Calculated properties

PBEsol predicts that Pt3Ni5 [No. 119] has a mean density of states in a window of roughly ±0.2 eV centred on EF of 1.607 states/eV per atom, a spin polarization near the Fermi level of -52.62 % and a highest spin moment of any atom of 0.729 μ_B.
In the lab, PuSb (NaCl type, Fm-3m) shows an ordered moment of 0.75 μB (for Pu, ferromagnetic phase). TM gives PuSb [Pm-3m] a mean density of states in a window of roughly ±0.2 eV centred on EF of 2.770 states/eV per atom, a Fermi-surface average of vF of 1.340 10⁵ m/s, a spin polarization near the Fermi level of 60.36 % and a highest spin moment of any atom of 5.312 μ_B.
BEEF-vdW gives Ni7Zn3 [No. 12] (keeping the Ni7Cu3 lattice) a mean density of states in a window of roughly ±0.2 eV centred on EF of 0.940 states/eV per atom, a spin polarization near the Fermi level of -37.38 % and a highest spin moment of any atom of 0.313 μ_B.
LDA predicts that TaW6Al [P4/mmm] has a mean density of states in a window of roughly ±0.2 eV centred on EF of 0.755 states/eV per atom.
r2SCAN gives LaCuAl [No. 187] a mean density of states in a window of roughly ±0.2 eV centred on EF of 0.872 states/eV per atom and a Fermi-surface average of vF of 3.163 10⁵ m/s.
r2SCAN-L gives Nb4Mo3Ru [No. 47] (-1% (001) biaxial strain) a mean density of states in a window of roughly ±0.2 eV centred on EF of 0.585 states/eV per atom.
HSE06 predicts that V6CrRu [No. 65] (20 GPa) has a mean density of states in a window of roughly ±0.2 eV centred on EF of 0.621 states/eV per atom.
rMS-RPBEl gives TiCu2Al [No. 123] a mean density of states in a window of roughly ±0.2 eV centred on EF of 0.479 states/eV per atom, a Fermi-surface average of vF of 5.722 10⁵ m/s, a spin polarization near the Fermi level of 10.64 % and a highest spin moment of any atom of 0.695 μ_B.
HSE06 gives LaTiP2 [R-3m] a mean density of states in a window of roughly ±0.2 eV centred on EF of 0.394 states/eV per atom and a Fermi-surface average of vF of 6.066 10⁵ m/s.
PBEsol predicts that Ni2MnTaO6 [R3] has a mean density of states in a window of roughly ±0.2 eV centred on EF of 0.352 states/eV per atom, a spin polarization near the Fermi level of 94.36 % and a highest spin moment of any atom of 3.229 μ_B.
PBEsol gives Mg3Al [I4/mmm] a mean density of states in a window of roughly ±0.2 eV centred on EF of 0.414 states/eV per atom and a Fermi-surface average of vF of 10.22 10⁵ m/s.
MS-B86bl gives ZrPd2NiSi4 [No. 6] (+2.25% biaxial strain parallel to (100), zero out-of-plane strain) a mean density of states in a window of roughly ±0.2 eV centred on EF of 0.448 states/eV per atom.
HSE12s predicts that MgAg6Al [No. 123] has a mean density of states in a window of roughly ±0.2 eV centred on EF of 0.273 states/eV per atom.
LDA gives Fe2CoGe [P4/mmm] a mean density of states in a window of roughly ±0.2 eV centred on EF of 0.813 states/eV per atom, a Fermi-surface average of vF of 1.980 10⁵ m/s, a spin polarization near the Fermi level of -67.42 % and a highest spin moment of any atom of 2.322 μ_B.
PBEsol predicts that ZrCu4Zn [No. 216] has a mean density of states in a window of roughly ±0.2 eV centred on EF of 0.273 states/eV per atom, a GH of 66.22 GPa, a modulus of elasticity (Hill average) of 173.4 GPa, a c11 of 215.7 GPa, a c12 of 119.9 GPa and a c44 of 82.26 GPa.
MS0 gives YNi2Sb [No. 194] a mean density of states in a window of roughly ±0.2 eV centred on EF of 0.711 states/eV per atom.
rSCAN predicts that Cs2TaBr6 [No. 164] has a mean density of states in a window of roughly ±0.2 eV centred on EF of 1.129 states/eV per atom.
In experiments on CaCo2P2 (I4/mmm), the ordered moment is 0.32 μB (collapsed tetragonal, powder, for Co, neutron diffraction). PBEsol+SOC predicts that CaCo2P2 [No. 139] has a mean density of states in a window of roughly ±0.2 eV centred on EF of 0.569 states/eV per atom, a highest spin moment of any atom of 0.515 μ_B and a maximum absolute local orbital moment of 0.025 μ_B.
PBEsol gives PtGe3Ni2Si3 [No. 38] (4 GPa) (remark: doubtful) a mean density of states in a window of roughly ±0.2 eV centred on EF of 0.379 states/eV per atom.
PBEsol predicts that CoAu5 [No. 123] (+1.5% (001) biaxial strain) has a mean density of states in a window of roughly ±0.2 eV centred on EF of 0.742 states/eV per atom, a spin polarization near the Fermi level of -63.23 %, a highest spin moment of any atom of 1.753 μ_B, a local orbital moment on the most magnetic species of 0.058 μ_B, an E_strain of 2.616 meV per atom and an average in-plane stress (tensile positive) of 1.615 GPa.
PBEsol predicts that AgPt2CoAl4 [No. 65] has a mean density of states in a window of roughly ±0.2 eV centred on EF of 0.365 states/eV per atom, a GH of 47.68 GPa, a modulus of elasticity (Hill average) of 131.0 GPa, an isotropic Poisson ratio (VRH) of 0.374, a vL (polycrystal) of 4.890 km s⁻¹ and a S-wave velocity of the polycrystalline material of 2.194 km s⁻¹.
HISS gives ReFeRhGe [No. 216] a mean density of states in a window of roughly ±0.2 eV centred on EF of 0.388 states/eV per atom, a spin polarization near the Fermi level of 37.79 % and a highest spin moment of any atom of 2.456 μ_B.
PBEsol predicts that AsSbSTe2 [No. 44] has a mean density of states in a window of roughly ±0.2 eV centred on EF of 0.594 states/eV per atom.
PBEsol gives Mn4CoGe [No. 65] (remark: doubtful) a mean density of states in a window of roughly ±0.2 eV centred on EF of 1.104 states/eV per atom, a spin polarization near the Fermi level of -20.57 % and a highest spin moment of any atom of 1.916 μ_B.